Computed values

## Cu2CdGeTe4 [I-42m], Pb substituting for Cd, 1 in 5
HSE results
calculated widest gap near the Fermi level: 1.070 eV
calculated gap between filled and empty levels: 1.070 eV

## wurtz-stannite MgCu$_2$SiS$_4$
evGW@r2SCAN results
calculated widest gap near the Fermi level: 2.966 eV
calculated gap between filled and empty levels: 2.966 eV
measured: band gap = 3.2 eV (powder, UV/Vis/NIR diffuse reflectance)

## Cd3ZnO4 [Pmn21], Ga substituting for Cd (site 1 of 2), 1 in 12
GAM results
calculated widest gap near the Fermi level: 0.297 eV
calculated gap between filled and empty levels: 0.000 eV
measured: undoped Cd3ZnO4 (alloy, Fm-3m): optical gap = 2.8 eV

## cubic Zn$_4$SSe$_3$ [P$\bar{4}$3m, #215], sulfur-site chlorine, substituted fraction x = 1/4
r2SCAN+rVV10 results
calculated widest gap near the Fermi level: 1.903 eV
calculated gap between filled and empty levels: 0.000 eV

## orthorhombic HgZn$_3$S$_4$ [Pmn2$_1$, #31], zinc-site boron (site 1 of 2), 8.33% B substitution
HSE results
calculated widest gap near the Fermi level: 2.181 eV
calculated gap between filled and empty levels: 0.000 eV

## tetragonal Ba$_2$Sc$_2$O$_5$ [P4/mmm, #123], scandium-site strontium, substituted fraction x = 1/8
GGA-PBEsol results
calculated widest gap near the Fermi level: 1.930 eV
calculated gap between filled and empty levels: 0.000 eV

## tetragonal Cs$_2$PdHgCl$_6$ [I4/mmm, #139], cesium-site rubidium, substituted fraction x = 1/6
vdW-DF-C09 results
calculated widest gap near the Fermi level: 1.050 eV
calculated gap between filled and empty levels: 1.050 eV

## tetragonal Mg$_3$BN$_3$ [P4/mmm, #123], neutral interstitial boron, 56-atom host supercell
LDA results
calculated widest gap near the Fermi level: 0.659 eV
calculated gap between filled and empty levels: 0.000 eV